Simulation summary

Q: What does DFT-PBE give for cubic perovskite CsCaCl3 (Pm-3m) (-3% biaxial strain in the (110) plane)?
A: The volume per atom is 31 Å3/atom.

Q: What does DFT (r2SCAN) give for AuCu3Sn4 (Pmma) (-1% biaxial strain in the (001) plane)?
A: The volume per atom is 20 Å3/atom.

Q: What does DFT-PBE give for AlInPSb (Pmm2, no. 25) (biaxial ε∥ = -2%, (001) plane)?
A: The volume per atom is 27 Å3/atom.

Task: estimate the PET-OMat-S (machine-learned potential) result for double perovskite Ba₂CoO₆W (biaxial ε∥ = +0.75%, (001) plane).
Answer: volume per atom 14 Å3/atom
Experimentally, unstrained Ba2CoO6W (Fm-3m) has a volume of 13.33 Å³/atom (diffraction).